{"compound": "Li2CdSnS4", "space_group": "C2", "method": "r2SCAN+rVV10", "mass per unit volume [g/cm^3]": 3.34, "decomposition energy (negative if stable) [meV atom⁻¹]": 43, "cohesive energy E_c [eV per atom]": 3.51}
{"compound": "Li4Sr4Ga3AlN8", "space_group": "P-1", "method": "r2SCAN+U ΔSCF, scaled to measurement", "estimated lowest 4f→5d absorption energy of Ce³⁺ [eV]": 1.83}
{"compound": "Ba5O4", "space_group": "I4/m, No. 87", "method": "r2SCAN", "bulk modulus B_0 [GPa]": 50}
{"compound": "Ra2SnO4", "space_group": "I4/mmm", "method": "HSE06", "net magnetic moment μ [μ_B/atom]": 0.0}
{"compound": "HfTiSiN4", "space_group": "P4122, No. 91", "method": "HSE06", "theoretical min. direct gap [eV]": 0.25, "theoretical band gap with SOC [eV]": 0.23}
{"compound": "BiNb5O15", "space_group": "P-1, No. 2", "system": "element: O", "method": "r2SCAN", "surface V_O formation energy [eV]": -0.58}
{"compound": "CsLa8Au2Ge2As5Te2", "space_group": "R-3m, No. 166", "method": "r2SCAN+rVV10", "⟨γ⟩_Wulff [J/m²]": 0.75, "Wulff area fraction of the main facet family [%]": 47, "degree of flatness of the equilibrium particle shape": 1.91, "crystal elongation from the Wulff construction": 1, "formation energy of a 5 nm nanoparticle [eV per atom]": -1.340}
{"compound": "Ni5Pt3", "space_group": "Immm", "system": "(013) surface", "method": "r2SCAN", "workfunction [eV]": 4.6}
{"compound": "BaTi(PO4)2", "space_group": "C2/m, No. 12", "method": "r2SCAN+rVV10", "cell volume per atom [A^3/atom]": 14}
{"compound": "CaPtMoO6", "space_group": "P312, No. 149", "method": "HSE06", "theoretical min. direct gap [eV]": 2.89, "theoretical band gap with SOC [eV]": 2.51}
{"compound": "MgHg4SeS4", "space_group": "P21", "method": "r2SCAN+rVV10", "elastic shear modulus [GPa]": 14, "elastic modulus [GPa]": 40}
{"compound": "βII-lithium orthovanadate", "method": "r2SCAN+U+rVV10", "E_form [eV per atom]": -2.5}
{"compound": "ordered Sn0.75Ge0.25WO4", "space_group": "R3, No. 146", "method": "r2SCANh", "theoretical band gap [eV]": 4.6}
{"compound": "Zn(OH)F", "space_group": "Cmc21", "method": "HSE06", "theoretical band gap [eV]": 4.8, "experimental value": "Zn(OH)F (Pna21): optical gap = 3.6 eV (298 K, direct transition assumed, UV-Vis Tauc plot)"}
{"compound": "alpha-lanthanum metaborate", "system": "(001) surface", "method": "r2SCAN", "surface energy σ [J/m²]": 0.5}
{"compound": "calcium iridate", "space_group": "Pnma, No. 62", "method": "r2SCAN", "highest magnetic moment on any atom [μ_B]": 0.46, "magnetization [T]": 0.20, "magnitude of the spin polarization at the Fermi level [%]": 82, "min(E_non-FM) − E_FM [meV per magnetic atom]": 15, "experimental value": "CaIrO3 (Cmcm): saturation moment per atom = 0.008 μB (polycrystal, 5 K, SQUID magnetometry)"}
{"compound": "ordered ZrGe0.125Si0.875", "space_group": "P21/m, No. 11", "method": "r2SCAN", "mass per unit volume [g/cm^3]": 5.82, "decomposition energy (negative if stable) [meV atom⁻¹]": 1, "cohesive energy E_c [eV per atom]": 6.10, "Fermi-level density of states [per eV per atom]": 0.21}
{"compound": "cubic zirconium monophosphide", "method": "r2SCAN", "elastic shear modulus [GPa]": 84, "elastic modulus [GPa]": 210}
{"compound": "vanadium monosulfide", "space_group": "P63/mmc, No. 194", "system": "(021) surface", "method": "r2SCAN", "surface energy σ [J/m²]": 1.4}
{"compound": "Ba2CaWO6", "space_group": "Fm-3m", "method": "HSE06", "E_form [eV per atom]": -2.9}
{"compound": "KTi3Mo10S26", "space_group": "P-6, No. 174", "system": "double counting: fixed, kelvin: 600", "method": "r2SCAN+DMFT at 600 K with a fixed double counting", "magnetic-ion PDOS normalized to the total DOS at the poorer DMFT gap edge (0 when the gap is absent or determined by a wide band) [%]": 0.00}
{"compound": "Ag16Cd7Mn2Sn7Te24S6I2", "space_group": "Cm, No. 8", "method": "r2SCAN+rVV10", "remark": "the magnetic order is undecided", "highest magnetic moment on any atom [μ_B]": 4.35, "magnetization [T]": 0.00, "min(E_non-FM) − E_FM [meV per magnetic atom]": -1}
{"compound": "Sc3Ti2Ge3", "space_group": "Pnma, No. 62", "method": "r2SCAN", "net magnetic moment μ [μ_B/atom]": 0.3}
{"compound": "Ba2ZnN2", "space_group": "I4/mmm", "method": "HSE06", "theoretical min. direct gap [eV]": 1.34}
{"compound": "silica", "space_group": "I4/mmm, No. 139", "system": "face: (0 0 1)", "method": "r2SCAN", "surface energy γ of the (001) face with its energetically favored termination [J/m²]": 0.79}
{"compound": "La7BiO12", "space_group": "P3m1, No. 156", "method": "r2SCAN+rVV10", "mass per unit volume [g/cm^3]": 7.06, "decomposition energy (negative if stable) [meV atom⁻¹]": 11, "cohesive energy E_c [eV per atom]": 6.76}
{"compound": "CuBe2BS4", "space_group": "Pmn21, No. 31", "method": "r2SCAN", "net magnetic moment μ [μ_B/atom]": 0.0}
{"compound": "NaSr3O3F", "space_group": "I-43m, No. 217", "method": "PBEsol", "net magnetic moment μ [μ_B/atom]": 0.0}
{"compound": "Na2Mo2S3", "space_group": "P-1, No. 2", "method": "HSE06", "theoretical band gap [eV]": 1.9}
{"compound": "actinium iodide", "space_group": "P21/m, No. 11", "method": "r2SCAN+rVV10", "cell volume per atom [A^3/atom]": 50}
{"compound": "CaCuP", "space_group": "P63/mmc, No. 194", "method": "r2SCANh", "E_form [eV per atom]": -1.0}
{"compound": "Hf4Si5Se", "space_group": "Cmcm, No. 63", "method": "r2SCAN", "⟨γ⟩_Wulff [J/m²]": 0.57, "Wulff area fraction of the main facet family [%]": 76, "degree of flatness of the equilibrium particle shape": 6.14, "crystal elongation from the Wulff construction": 1.04, "Wadell sphericity of the Wulff polyhedron": 0.56, "formation energy of a 5 nm nanoparticle [eV per atom]": -0.700}